PBEsol predicts that ordered Ba0.25Sr0.75Cl2 (Pm-3m, #221) (remark: doubtful: the result may have an error that comes from the set-up or the analysis) has a conduction-band effective mass of 0.58 m0.
Measurements on Ga2 La1 (P6/mmm) find a formation enthalpy of -208 kJ/mol, or -0.717 eV per atom (give or take 0.025, by direct synthesis calorimetry). PET-OMat-S (machine-learned potential) gives Ga2 La1 (P6/mmm, #191) a heat of formation of -0.70 eV per atom.
PBEsol gives P2 Sr2 Zn1 (I4/mmm, #139) a calculated lowest direct bandgap of 0.889 eV.
When LiBr (Fm-3m) is measured, the band gap is 7.6 eV (rock salt, mostly low-temperature values). HSE06@PBE gives B1 LiBr a calculated lowest direct bandgap of 6.294 eV.
PBEsol predicts that Ru1 Ta1 Ti1 W1 (F-43m, #216) has a heat of formation of -0.13 eV per atom.
optB86b-vdW gives Nb (under biaxial strain of +1.5% in the (001) plane, other dimensions fixed) a ρλ perpendicular to the c-axis of 3.945 10⁻¹⁶ Ω m² and a ρ0λ along c of 3.874 10⁻¹⁶ Ω m².
In experiments on unstrained AlN (P63mc), the volume is 10.43 Å³/atom (diffraction). PET-OMAD-S (machine-learned potential) gives wurtzite AlN (P63mc) (+1% uniaxial strain along [11-20]) an atomic volume of 10.5 Å³/atom.
PET-MAD-S 1.6 (machine-learned potential) predicts that Mo3 Nb1 (P4/mmm, #123) has a heat of formation of -0.06 eV per atom.
PET-MAD-S 1.6 (machine-learned potential) gives Al1 Ga1 N3 Sc1 (I4mm, #107) (remark: without LO-TO splitting) a highest Γ-point phonon frequency of 745 cm⁻¹.
EAM (force field) predicts that AgCuAl (P3m1) has a single-crystal elastic constant C44 of 32.81 GPa, a Poisson's ratio from the Hill-averaged bulk and shear moduli of 0.360, a longitudinal sound velocity vl (polycrystalline) of 4.874 km s⁻¹, an isotropic aggregate VS of 2.282 km s⁻¹ and an elastic-constant Debye temperature TD of 307.7 K.
Experiment gives Cl4 K2 Pd1 (P4/mmm) a volume of 28.77 Å³/atom (diffraction). PET-MAD-S 1.6 (machine-learned potential) gives Cl4 K2 Pd1 (P4/mmm, #123) an atomic volume of 29.1 Å³/atom.
PET-OMat-S (machine-learned potential) predicts that K1 Na1 Te1 (P4/nmm, #129) has a minimum optical phonon frequency ω_min at the Γ point (imaginary modes negative) of 59.37 cm⁻¹, an average lattice thermal conductivity at room temperature of 1.105 W/(m·K), a κL perpendicular to c at room temperature of 1.256 W/(m·K), a κL,c(300 K) of 0.804 W/(m·K) and a direction-averaged lattice contribution to the thermal conductivity at room temperature with every element isotopically pure of 1.111 W/(m·K).
Experiment gives ZnS (8-layer polytype, P63mc) a volume of 19.71 Å³/atom (diffraction). PET-OMAD-S (machine-learned potential) predicts that ZnS (P63/mmc) has an atomic volume of 16.0 Å³/atom.
Experiment gives unstrained SiC (3C, F-43m) a Debye temperature of 1200 K. Experiment gives unstrained SiC (phase not stated) a transverse speed of sound of 7.3 km/s. PBEsol gives 2H-SiC (P63mc, #186) ((0001) in-plane biaxial strain of -1.5%) an isotropic aggregate VS of 7.580 km s⁻¹ and an elastic-constant Debye temperature TD of 1153 K.
PBEsol predicts that C1 V1 W1 (I-4m2, #119) has a bulk modulus K of 248 GPa.
PBEsol predicts that As1 B2 Sb1 (R3m, #160) (uniaxial [0001] strain of -3%) has a conduction-band effective mass of 0.32 m0.
PBE predicts that Ga1 N4 Sc1 Y2 (R-3m, #166) (remark: doubtful: it includes the strain energy of another functional's geometry) has a heat of formation of -1.32 eV per atom.
PBEsol predicts that B1 Ga1 P2 (P-4m2, #115) has a calculated lowest direct bandgap of 0.624 eV.
PBEsol predicts that C1 Hf1 N1 Zr1 (P3m1, #156) (remark: without LO-TO splitting) has a highest Γ-point phonon frequency of 699 cm⁻¹.
Measurements on Ti (P63/mmc) find a band gap of 0 eV (a metal, no gap). PW91 gives fcc Ti a calculated E_gap of 0.00 eV.
PBE gives Al1 B1 P2 (P-4m2, #115) a conduction-band effective mass of 0.36 m0.
r²SCAN gives Al2 Be1 C2 (P-3m1, #164) an atomic volume of 9.8 Å³/atom.
r²SCAN gives 2H delafossite CuGaO2 (remark: doubtful: it includes the strain energy of another functional's geometry) a heat of formation of -1.54 eV per atom.
PBEsol predicts that alpha-Pt2Si ((001) in-plane biaxial strain of -3%) (remark: without LO-TO splitting) has a highest Γ-point phonon frequency of 363 cm⁻¹.
PBEsol predicts that Ta1 W1 (Pm-3m, #221) has a density of 18.34 g/cm3, a ⟨dNN⟩ of 2.779 angstrom, a cell parameter a of 3.209 angstrom and a W-site bond length averaged over the 8 nearest neighbours of 2.779 angstrom.
PET-MAD-S 1.6 (machine-learned potential) gives TiNbC (P3m1) a minimum optical phonon frequency ω_min at the Γ point (imaginary modes negative) of 195.6 cm⁻¹.
When unstrained Ta (Im-3m) is measured, the plasma energy is 7.2 eV (295 K, Drude fit). r²SCAN gives α-Ta ((001) in-plane biaxial strain of +0.75%) a DOS within ~0.2 eV of EF of 1.262 states/eV per atom, an average band velocity magnitude at EF of 6.130 10⁵ m/s, an isotropically averaged Drude plasma energy of 8.795 eV, an unscreened plasma energy in the basal plane of 8.721 eV, a free-carrier plasma energy in the c direction of 8.941 eV and a directionally averaged resistivity–mean free path product of 4.362 10⁻¹⁶ Ω m².
Experiment gives unstrained ZnO (zinc blende, F-43m) a band gap of 3.27 eV. rSCAN predicts that ZnO (F-43m) (+3% biaxial strain in the (111) plane) has a calculated lowest direct bandgap of 1.023 eV.
r²SCAN gives C1 Mo1 Zr1 (I41md, #109) (same cell size and shape as TiMoC) a DOS within ~0.2 eV of EF of 0.498 states/eV per atom, an isotropically averaged Drude plasma energy of 3.300 eV, an unscreened plasma energy in the basal plane of 3.673 eV, a free-carrier plasma energy in the c direction of 2.388 eV, a directionally averaged resistivity–mean free path product of 17.95 10⁻¹⁶ Ω m² and a ρλ perpendicular to the c-axis of 15.18 10⁻¹⁶ Ω m².
PBEsol gives ordered Ta0.5Nb0.5C (P-3m1, #164) a cell parameter a of 3.111 angstrom, a cell length c of 5.524 angstrom, a density of 10.68 g/cm3 and a ⟨dNN⟩ of 2.259 angstrom.
In experiments on Ge (Fd-3m), the volume is 22.63 Å³/atom (298 K, diffraction). GFN1-xTB (tight binding) predicts that Ge has an atomic volume of 24.4 Å³/atom.
PBE+U predicts that delafossite PtCoO2 ((0001) in-plane biaxial strain of +4.5%) has an atomic volume of 11.3 Å³/atom.